Na2WO4 (sodium tungstate) in C2/c
functional: r²SCAN+rVV10
formation energy per atom: -2.30 eV per atom
experimental value: Na2WO4 (Fd-3m): formation enthalpy = -1542 kJ/mol (298 K, Kubaschewski's thermochemical tables)

Pd5TlP3 in Cmcm
functional: r2SCAN meta-GGA
formation energy per atom: -0.37 eV per atom

Sr3PbO4 in Pm-3m
functional: r²SCAN+rVV10
formation energy per atom: -2.58 eV per atom

NaGe (sodium germanide) in C2/c
functional: r2SCAN meta-GGA
formation energy per atom: -0.21 eV per atom

LiMnSb in P4/nmm
functional: r2SCAN meta-GGA
formation energy per atom: -0.52 eV per atom

KAgCO3 in P-6
functional: HSE06+D3
formation energy per atom: -1.33 eV per atom

rubidium cadmium scandium telluride RbCdScTe3 in Cmcm
functional: r2SCAN meta-GGA
formation energy per atom: -1.15 eV per atom

copper scandium indium chloride CuScIn2Cl6 in Fm-3m
functional: r2SCAN meta-GGA
formation energy per atom: -1.46 eV per atom

SbSBr (antimony sulfobromide) in Pnma
functional: optB86b-vdW
formation energy per atom: -0.49 eV per atom

NiSi2P3 in I-4m2
functional: r2SCAN meta-GGA
formation energy per atom: -0.23 eV per atom

TaSbO4 in P21/c
functional: r2SCAN meta-GGA
formation energy per atom: -2.38 eV per atom

AcSb2O4I in Amm2
functional: r²SCAN+rVV10
formation energy per atom: -2.02 eV per atom

sodium lithium zinc bromide NaLiZnBr4 in Pc
functional: r²SCAN+rVV10
formation energy per atom: -1.40 eV per atom

barium titanium niobium oxide Ba2TiNbO6 in Fm-3m
functional: r2SCAN meta-GGA
formation energy per atom: -3.28 eV per atom

LaCuOSe (lanthanum copper oxyselenide) in P4/nmm
functional: HSE06+D3
formation energy per atom: -2.26 eV per atom

zirconium rhodium phosphide ZrRhP in F-43m
functional: r2SCAN meta-GGA
formation energy per atom: -1.18 eV per atom

Li4ZnC2N2 in P-6m2
functional: r2SCAN meta-GGA
formation energy per atom: -0.33 eV per atom

ZrTa2Tc2Os in Pmma
functional: r2SCAN meta-GGA
formation energy per atom: -0.58 eV per atom

InI2F in Cmcm
functional: r²SCAN+rVV10
formation energy per atom: -1.27 eV per atom

Bi2Te3 (bismuth telluride) in P-3m1
functional: r²SCAN+D4
formation energy per atom: -0.27 eV per atom
experimental value: Bi2Te3 (R-3m): formation enthalpy = -77.4 kJ/mol (298 K)

Rb2Cd(CO3)2 in R-3m
functional: r2SCAN meta-GGA
formation energy per atom: -1.70 eV per atom

lithium barium silver arsenide LiBa2AgAs2 in P-6m2
functional: DFT (PBE)
formation energy per atom: -0.91 eV per atom

AgAlO2 (silver aluminate) in I-42d
functional: r2SCAN meta-GGA
formation energy per atom: -2.10 eV per atom

Pd4BiAs3 in Imm2
functional: r2SCAN meta-GGA
formation energy per atom: -0.31 eV per atom